{"compound": "ZrWN2", "space_group": "P-6m2, no. 187", "method": "PBE", "formation enthalpy [eV atom⁻¹]": -0.8}
{"compound": "Zn4SeSTe2", "space_group": "P3m1, no. 156", "system": "(1+1) SL", "method": "PBE", "m_h* (harmonic average over directions) [m_0]": 0.217, "G_Hill [GPa]": 24.57, "modulus of elasticity (Hill average) [GPa]": 63.54, "C11 [GPa]": 84.93, "C12 [GPa]": 36.82, "C13 [GPa]": 28.42}
{"compound": "Mg3Zn3SSe5", "space_group": "Cm, no. 8", "system": "(1+1) SL", "method": "r²SCAN", "ρ_calc [g/cm3]": 4.040, "mean nearest-neighbour (NN) spacing [Å]": 2.452, "unit-cell edge length a [Å]": 7.035, "lattice constant b [Å]": 12.19, "lattice constant c [Å]": 7.070, "angle β between the conventional lattice vectors a and c [degrees]": 109.3}
{"compound": "ordered Zr0.5Ti0.5Se2", "space_group": "P-3m1, no. 164", "method": "PBE+D3(BJ)", "mean atomic volume [Å³ per atom]": 22, "observed": "Zr0.5Ti0.5Se2 (P2/m): volume 23.13 Å³/atom (diffraction)"}
{"compound": "NbWMo6", "space_group": "Pmmm, no. 47", "system": "(1+1) SL", "method": "PBE", "ρ_calc [g/cm3]": 11.03, "mean nearest-neighbour (NN) spacing [Å]": 2.743, "unit-cell edge length a [Å]": 3.175, "lattice constant b [Å]": 6.357, "lattice constant c [Å]": 6.357, "average distance between W and its 8 nearest neighbours [Å]": 2.755}
{"compound": "PtS2", "system": "2D form, untwisted bilayer, S over a subsurface S site of the other layer", "method": "PBE+D3(BJ)", "bilayer binding energy [J m-2]": 0.516}
{"compound": "ScInGa2O6", "space_group": "R3, no. 146", "system": "(1+1) SL", "method": "PBEsol", "mean atomic volume [Å³ per atom]": 11}
{"compound": "Y2Al2SiGe", "space_group": "C2/m", "system": "2 + 2 superlattice", "method": "PW91", "remark": "doubtful: it includes the strain energy of another functional's geometry", "formation enthalpy [eV atom⁻¹]": -0.7}
{"compound": "TaWCN", "space_group": "P3m1, no. 156", "system": "(2+2) SL", "method": "PET-OMat-S (machine-learned potential)", "formation enthalpy [eV atom⁻¹]": -0.1}
{"compound": "IrO2", "system": "2D form, bilayer, 180° twist, O on top of O", "method": "r2SCAN+D3(BJ)", "unit-cell edge length a [Å]": 3.125, "mean nearest-neighbour (NN) spacing [Å]": 2.017, "vertical distance between the top and bottom atoms [Å]": 6.459, "distance between the centres of the two layers [Å]": 4.645}
{"compound": "Cu2InGaO4", "space_group": "P-3m1", "system": "1 + 1 superlattice", "method": "RPBE+D3", "electron band mass [m_0]": 0.45}
{"compound": "CoI2", "system": "2D form, untwisted bilayer, I over a subsurface I site of the other layer", "method": "rev-vdW-DF2", "computed energy gap [eV]": 0.0}
{"compound": "CsSnI2Br perovskite", "space_group": "P4/mmm, no. 123", "method": "PBE0", "computed energy gap [eV]": 1.3, "observed": "CsSnI2Br (phase not stated): optical gap 1.37 eV (Tauc plot)"}
{"compound": "ordered In0.5Ga0.5S", "system": "2D form, bilayer, 180° twist, S on top of S", "method": "PBE+D3", "remark": "doubtful", "ionization energy [eV]": 5.8}
{"compound": "SnGe3Se2S2", "space_group": "Pm, no. 6", "method": "rev-vdW-DF2", "average distance between S and its 3 nearest neighbours [Å]": 2.536}
{"compound": "MoTe2", "system": "2D form, 180°-twisted bilayer, Te-on-Mo stacking", "method": "rev-vdW-DF2", "unit-cell edge length a [Å]": 3.546, "mean nearest-neighbour (NN) spacing [Å]": 2.737, "vertical distance between the top and bottom atoms [Å]": 10.70, "distance between the centres of the two layers [Å]": 7.063}